Comparing methods with experiment: lattice constant a

CaAl2Si2-type BaCd2As2
- calculated, DFT (r2SCAN): 4.546 Å
- calculated, DFT (PBEsol): 4.503 Å
- calculated, DFT (PBE): 4.59 Å
- experiment: 4.492 Å (powder X-ray diffraction)
- experiment: 4.513 Å

GdCu4In (F-43m)
- calculated, DFT (PBEsol): 7.155 Å
- experiment: 7.233 Å (295 K, powder X-ray diffraction)

Tm4Mn4Sn7 (I4/mmm)
- calculated, DFT (PBE): 14.95 Å
- experiment: 14.88 Å (diffraction)

LuFe2Si2 (I4/mmm)
- calculated, DFT (r2SCAN): 3.906 Å
- calculated, DFT (PBEsol): 3.866 Å
- experiment: 3.875 Å (powder X-ray diffraction)